Simulation summary

PBE+D2 gives ordered AlTe0.25Se0.5S0.25 (space group P3m1) (-0.75% (0001) biaxial strain) a cell volume per atom of 24.9 Å3/atom.

GFN1-xTB (tight binding) gives B1 AlP a cell volume per atom of 17.4 Å3/atom.

Measurements on NaGaH4 (Cmcm) find a volume of 13.32 Å³/atom (diffraction). GGA-PBEsol gives NaGaH4 (space group P4_2/nmc) a cell volume per atom of 12.2 Å3/atom.

GGA-PBE predicts that ordered Si0.5Sn0.5 (space group I-4m2) has a cell volume per atom of 22.0 Å3/atom.

RPBE predicts that ordered ZnSe0.5Te0.5 (space group R3m) has a cell volume per atom of 28.8 Å3/atom.

GGA-PBEsol predicts that Hf3Nb2O10 (space group I4/mmm) (+1.2% (001) biaxial strain) has a cell volume per atom of 10.5 Å3/atom.

As measured, SiO2 (P3121) has a volume of 12.58 Å³/atom (diffraction). non-SCC DFTB (tight binding) predicts that SiO2 (space group P6_322) has a cell volume per atom of 14.7 Å3/atom.

GGA-PBEsol gives Li2Ni3Ga (space group R-3m) (-1% (10-10) biaxial strain) a cell volume per atom of 12.5 Å3/atom.

r²SCAN predicts that Mg2Hg3O5 (space group Imm2) has a cell volume per atom of 14.7 Å3/atom.

In experiments on HfSi2 (Cmcm), the volume is 16.23 Å³/atom (diffraction). GGA-PBE predicts that C49 HfSi2 (space group Cmcm) has a cell volume per atom of 16.4 Å3/atom.

GGA-PBEsol gives Rb3CrCl6 (space group I4/mmm) a cell volume per atom of 32.8 Å3/atom.

PET-OMAD-S (machine-learned potential) predicts that LiZn2 (space group P6/mmm) has a cell volume per atom of 14.3 Å3/atom.

r²SCAN predicts that ordered Sn0.125Ge0.25Si0.625 (space group P3m1) (at 6 GPa) has a cell volume per atom of 20.9 Å3/atom.

Experimentally, InP (F-43m) has a volume of 25.41 Å³/atom (diffraction). r²SCAN gives WZ InP a cell volume per atom of 25.8 Å3/atom.

GGA-PBEsol predicts that ordered Si0.5Ge0.5 (space group R3m) (-3% (11-20) biaxial strain) has a cell volume per atom of 20.4 Å3/atom.

GGA-PBEsol gives Au3CuIn2 (space group P-6m2) (at 12 GPa) a cell volume per atom of 16.3 Å3/atom.

r²SCAN gives ordered Sn0.2Ge0.8Se0.2Te0.8 (space group Cm) (-2% (010) biaxial strain) a cell volume per atom of 27.3 Å3/atom.

Measurements on unstrained NbN (P63/mmc) find a volume of 10.55 Å³/atom (diffraction). r²SCAN gives δ′-NbN (+1% (0001) biaxial strain) a cell volume per atom of 10.8 Å3/atom.

GGA-PBE gives γ-TiAl a cell volume per atom of 16.2 Å3/atom.

GGA-PBEsol gives TiNbN2 (space group C2/m) a cell volume per atom of 9.9 Å3/atom.

GGA-PBE gives CuPt-ordered In0.5Ga0.5As (space group R3m) (-2% (0001) biaxial strain) a cell volume per atom of 26.0 Å3/atom.

EAM (force field) predicts that NiAuCuAl (space group F-43m) has a cell volume per atom of 14.0 Å3/atom.

LDA predicts that SnZnS2 (space group P4/mmm) has a cell volume per atom of 19.3 Å3/atom.

r²SCAN gives ordered Ba0.5Sr0.5TiO3 (space group P4/mmm) (uniaxially strained by +2.4% along [100]) a cell volume per atom of 12.5 Å3/atom.